Calculated properties

[RPBE] matlockite PbFCl, (100)-plane biaxial strain: -1%: calculated Eg = 3.68 eV [expt.: unstrained PbFCl (P4/nmm): optical gap 4.59 eV (single crystal, transmission edge)]